Simulation summary

## trigonal Co$_{2}$NI (P3m1, #156)
DFT (PBE) results
remark: doubtful
atomic volume: 15.7 Å3/atom

## PtS2 (Pnnm)
revPBE results
atomic volume: 18.6 Å3/atom
observed: PtS2 (P-3m1): volume 18.26 Å³/atom (diffraction)

## hexagonal BaReO$_{3}$ (P6$_{3}$/mmc, #194)
PET-OMat-S (machine-learned potential) results
atomic volume: 15.4 Å3/atom

## triclinic Be$_{4}$I$_{5}$Br$_{3}$ (P1, #1), -1.5% biaxial strain in the (001) plane
r2SCAN+D3(BJ) results
atomic volume: 31.4 Å3/atom